Calculated properties

Task: estimate the DFT-PBE result for SrIn2Ag [P4/mmm] (+3% uniaxial strain along [100]).
Answer: V/N 27 Å3/atom

Q: What does DFT-PBE give for CdCoO2 [Pmmm, no. 47] (pressure: 4.5 GPa) (remark: doubtful)?
A: The average DOS within approximately ±0.4 eV of the Fermi level is 0.514 states/eV per atom.

Task: estimate the DFT-PBE result for Ag2In [P63/mmc, no. 194] (pressure: 2.5 GPa).
Answer: V/N 19 Å3/atom

Task: estimate the PBE+U result for LiCu3V2F12 [Cmmm].
Answer: maximum local spin moment 1.880 μB

Task: estimate the DFT-r2SCAN result for Mo4SeS7 [Cm] (+2.25% biaxial strain in the (001) plane) (remark: doubtful).
Answer: effective mass of electrons 0.66 m0

Experimentally, GeSe (Pnma) at ambient pressure has a volume of 22.91 Å³/atom (diffraction).
Task: estimate the DFT-PBEsol result for rock salt GeSe (pressure: 3 GPa).
Answer: V/N 21 Å3/atom

Q: What does DFT-PBEsol give for RuCuAl2 [Cmme, no. 67] (+1.2% [100] uniaxial strain)?
A: The V/N is 13 Å3/atom.

Task: estimate the DFT-PBEsol result for Fe2CoPt3Ni2 [Cmmm, no. 65].
Answer: lattice parameter a 7.240 angstrom, b 7.543 angstrom, c-axis lattice parameter 3.684 angstrom, theoretical density 14.41 g/cc and average nearest-neighbour interatomic distance 2.556 angstrom